First-principles data

InSb [Immm] (-1.5% (100) biaxial strain) was studied in PBE, where its density of states within about 0.2 eV of the Fermi level equals 0.397 states/eV per atom, its mean Fermi velocity equals 12.54 10⁵ m/s, its energy relative to the unstrained cell equals 4.204 meV/atom and its mean in-plane stress, positive in tension equals -1.288 GPa.
Cd6P3As [R-3m] was studied in PBEsol (remark: doubtful), where its density of states within about 0.2 eV of the Fermi level equals 0.146 states/eV per atom.
ordered Zr0.5Ti0.5Ge [Amm2] (+2% (001) biaxial strain) was studied in LDA, where its density of states within about 0.2 eV of the Fermi level equals 0.484 states/eV per atom, its energy relative to the unstrained cell equals 9.081 meV/atom and its mean in-plane stress, positive in tension equals 4.216 GPa.
Within rSCAN, ordered In0.75Al0.25As [Pmmm] is found to have a density of states within about 0.2 eV of the Fermi level of 0.341 states/eV per atom.
Within LAK, BiTiSr2Se6 [P4/mmm] is found to have a density of states within about 0.2 eV of the Fermi level of 0.436 states/eV per atom.
cubic perovskite MnLaO3 was studied in PBE, where its density of states within about 0.2 eV of the Fermi level equals 0.237 states/eV per atom, its spin polarisation near the Fermi level equals -25.87 % and its largest spin moment on one atom equals 3.278 μB. In experiments on MnLaO3 (perovskite, Pnma), the ordered moment is 3.9 μB (for Mn).
Co2FeTe4 [C2/m] was studied in PBE, where its density of states within about 0.2 eV of the Fermi level equals 0.685 states/eV per atom, its spin polarisation near the Fermi level equals -14.38 % and its largest spin moment on one atom equals 1.275 μB.
Within PBE, VCaBaO4 [I4mm] (-3% (100) biaxial strain) (remark: doubtful: the k-mesh, or the interpolation on it, may be too coarse) is found to have a density of states within about 0.2 eV of the Fermi level of 0.370 states/eV per atom.
Within PBE, Cu2AlTi [P4mm] (same cell size and shape as TiCoCu2) is found to have a density of states within about 0.2 eV of the Fermi level of 0.532 states/eV per atom and a mean Fermi velocity of 3.505 10⁵ m/s.
Within PBE, Zn2GaNi [P4/mmm] (+1.5% (001) biaxial strain) is found to have a density of states within about 0.2 eV of the Fermi level of 0.375 states/eV per atom and a mean in-plane stress, positive in tension of 0.751 GPa.
Within PBEsol, Ga3NSb2 [I-4m2] is found to have a density of states within about 0.2 eV of the Fermi level of 0.326 states/eV per atom.
Ti2WHfSi4 [Pm] (+1.6% strain applied along the [100] axis) was studied in PBE, where its density of states within about 0.2 eV of the Fermi level equals 0.521 states/eV per atom.
Sn2CGe [P63mc] (-1% (0001) biaxial strain) was studied in LDA, where its density of states within about 0.2 eV of the Fermi level equals 0.165 states/eV per atom, its energy relative to the unstrained cell equals 2.270 meV/atom and its mean in-plane stress, positive in tension equals -1.573 GPa.
Within optB88-vdW, Zr2NbN3 [Immm] is found to have a density of states within about 0.2 eV of the Fermi level of 0.359 states/eV per atom.
Within rev-vdW-DF2, Au3Pt [Pm-3m] (same cell size and shape as Ru3Pt) (remark: doubtful) is found to have a density of states within about 0.2 eV of the Fermi level of 0.394 states/eV per atom and a mean Fermi velocity of 7.334 10⁵ m/s.
Within PBEsol, Si2CGe [Pmn21] is found to have a density of states within about 0.2 eV of the Fermi level of 0.133 states/eV per atom.
Bi2CTe [Cm] was studied in r2SCAN, where its density of states within about 0.2 eV of the Fermi level equals 0.130 states/eV per atom.
Cu4YLi [F-43m] (-1.5% strain applied along the [110] axis) was studied in LDA, where its density of states within about 0.2 eV of the Fermi level equals 0.569 states/eV per atom, its energy relative to the unstrained cell equals 1.009 meV/atom and its uniaxial stress, positive in tension equals -1.763 GPa.
FeMgO2 [P4/mmm] was studied in PBE, where its density of states within about 0.2 eV of the Fermi level equals 0.445 states/eV per atom, its mean Fermi velocity equals 3.856 10⁵ m/s, its spin polarisation near the Fermi level equals -59.76 % and its largest spin moment on one atom equals 2.698 μB.
Within PBE+D3, ZnHg2Be [P21] is found to have a density of states within about 0.2 eV of the Fermi level of 0.273 states/eV per atom.
InGa3Sb3As [P3m1] was studied in r2SCAN+rVV10, where its density of states within about 0.2 eV of the Fermi level equals 0.043 states/eV per atom.
Within PBE, Ag2YTm [Fm-3m] (+0.75% (111) biaxial strain) is found to have a density of states within about 0.2 eV of the Fermi level of 2.372 states/eV per atom, a mean Fermi velocity of 1.578 10⁵ m/s, a spin polarisation near the Fermi level of -72.60 %, a largest spin moment on one atom of 1.326 μB, an energy relative to the unstrained cell of 0.935 meV/atom and a mean in-plane stress, positive in tension of 0.880 GPa.
Within PBEsol, W6IrPt [P4/mmm] is found to have a density of states within about 0.2 eV of the Fermi level of 0.841 states/eV per atom.
PtNi [R-3m] (sheared by +4.5% between the [0001] and [11-20] axes) was studied in PBE, where its density of states within about 0.2 eV of the Fermi level equals 1.477 states/eV per atom, its mean Fermi velocity equals 3.245 10⁵ m/s, its spin polarisation near the Fermi level equals -66.36 %, its largest spin moment on one atom equals 0.822 μB, its energy relative to the unstrained cell equals 7.231 meV/atom and its shear stress equals 3.784 GPa. In experiments on unstrained Ni0.5Pt0.5 (alloy, Fm-3m), the ordered moment is 0.28 μB (for Ni, magnetic diffuse neutron scattering).
Within PBEsol, ordered Ta0.5Nb0.5Al3 [C2/m] (4 GPa) is found to have a density of states within about 0.2 eV of the Fermi level of 0.130 states/eV per atom.
Within PW91, Hg3SeTe2 [P-3m1] (1 GPa) (remark: doubtful) is found to have a density of states within about 0.2 eV of the Fermi level of 0.511 states/eV per atom.
Within PBE+D3(BJ), ReWSe4 [P-6m2] is found to have a density of states within about 0.2 eV of the Fermi level of 0.548 states/eV per atom, a spin polarisation near the Fermi level of 11.22 % and a largest spin moment on one atom of 0.327 μB.
Within PBE, In2BiBr [Imm2] is found to have a density of states within about 0.2 eV of the Fermi level of 0.292 states/eV per atom and a mean Fermi velocity of 7.175 10⁵ m/s.
Within PBE, TiZr2N3 [Immm] is found to have a density of states within about 0.2 eV of the Fermi level of 0.390 states/eV per atom.
Within r2SCAN, AlZn3Na [P6/mmm] (remark: doubtful) is found to have a density of states within about 0.2 eV of the Fermi level of 0.302 states/eV per atom.
AlW3Mo4 [P2] (+1.2% shear strain between [010] and [100]) was studied in PBEsol, where its density of states within about 0.2 eV of the Fermi level equals 0.555 states/eV per atom, its energy relative to the unstrained cell equals 0.737 meV/atom and its shear stress equals 1.291 GPa.
Zn3CuNi2 [P4/mmm] (-2% (110) biaxial strain) was studied in RPBE, where its density of states within about 0.2 eV of the Fermi level equals 0.420 states/eV per atom, its energy relative to the unstrained cell equals 7.784 meV/atom and its mean in-plane stress, positive in tension equals -5.236 GPa.